Computed values

EuCd2P2 [P-3m1] by HSE06+D3 => theoretical minimum vertical gap between the valence and conduction bands 1.04 eV [observed: band gap 1.23 eV (4 K, infrared transmission edge)]
CrB-type YSi by B3LYP => cell length a 4.322 Å, cell parameter along the b axis 10.631 Å, lattice parameter c 3.852 Å [observed: a = 4.25 Å (on the paper's own axes)]
Rh [No. 225] by r²SCAN+D4 => elastic tensor component C33 461 GPa, elastic tensor component C44 203 GPa, elastic tensor component C66 203 GPa [observed: C44 184 GPa (single crystal)]
spinel CdIn2O4 [Fd-3m] by LAK => cell length a 9.296 Å [observed: a = 9.166 Å (diffraction)]
L21 Cu2NiSn by BEEF-vdW => mean atomic volume 14.4 A^3/atom [observed: volume 13.26 Å³/atom (diffraction)]
Zn2MoO4(TeO3) [No. 4], structure relaxed at the r²SCAN level by HSE06 with spin-orbit coupling => theoretical minimum vertical gap between the valence and conduction bands 4.79 eV
C14 TiCr2 [No. 194] by optB88-vdW => mean atomic volume 13.3 A^3/atom [observed: volume 14.05 Å³/atom (diffraction)]
alpha-MnMoO4 by BLYP => cell length a 10.650 Å, cell parameter along the b axis 9.691 Å, lattice parameter c 7.217 Å, crystallographic angle β 105.93 ° [observed: a = 10.469, b = 9.516, c = 7.143 Å (single crystal, single-crystal X-ray diffraction, on the paper's own axes)]